First-principles data

| crystal | symmetry | case | functional | result | experimental value |
|---|---|---|---|---|---|
| SrNi4Cu8 | I4/mmm | Co substituting for Cu (9-fold site), 12.5% Co | r2SCAN+rVV10 | electronic density of states near the Fermi level (within about 0.4 eV) 0.626 states/eV per atom; electron spin polarization in an energy window around EF -37.98 %; total magnetization of the cell 3.023 μ_B; max. atomic spin moment ms 1.994 μ_B | - |
| Ca4Cu3Al | Pmm2 | - | r2SCAN+SOC | electronic density of states near the Fermi level (within about 0.4 eV) 0.627 states/eV per atom | - |
| Ta₂Pd₉Zn | No. 123 | tungsten dopant on a tantalum site (W_Ta), site fraction 1/8 | BEEF-vdW | electronic density of states near the Fermi level (within about 0.4 eV) 0.618 states/eV per atom | - |
| Ti₂Ni | No. 227 | bismuth dopant on a titanium site (Bi_Ti) (14-fold site), site fraction 1/16 | GGA-PBEsol | electronic density of states near the Fermi level (within about 0.4 eV) 1.366 states/eV per atom | - |
| Ca₆Ir₆Al₂Ga | No. 71 | - | MS1 | electronic density of states near the Fermi level (within about 0.4 eV) 0.478 states/eV per atom | - |
| ScPt₇ | No. 225 | neutral platinum-site vacancy (V_Pt) (next to 10 Pt and 2 Sc), supercell of 32 atoms | GGA-PBEsol | electronic density of states near the Fermi level (within about 0.4 eV) 0.930 states/eV per atom | - |
| AgGa₆Sn | No. 123 | - | HSE | electronic density of states near the Fermi level (within about 0.4 eV) 0.320 states/eV per atom | - |
| D03-ordered Fe₃Al | - | - | TM | electronic density of states near the Fermi level (within about 0.4 eV) 0.953 states/eV per atom; electron spin polarization in an energy window around EF -33.47 %; max. atomic spin moment ms 2.322 μ_B | ordered moment 1.5 μB (for Fe) |